Computed values

Task: estimate the revTPSS result for TaRu (P4/mmm) (+1% biaxial strain in the (110) plane).
Answer: V/N 16 Å^3/atom
In experiments on unstrained TaRu (P4/mmm), the volume is 15.79 Å³/atom (diffraction).

Q: What does r²SCAN give for C3HfMo2Nb3 (#156)?
A: The V/N is 14 Å^3/atom.

Task: estimate the r²SCAN result for YPtBi (F-43m) (-4.5% biaxial strain in the (111) plane).
Answer: E_strain 60.82 meV atom⁻¹ and mean in-plane stress σ∥ (positive = tensile) -8.852 GPa

Task: estimate the GGA-PBEsol result for MgCdZn4O6 (P3m1) (+1% uniaxial strain along [1-100]) (remark: doubtful: the gap is so narrow that the bands may be inverted).
Answer: CBM effective mass 0.14 m0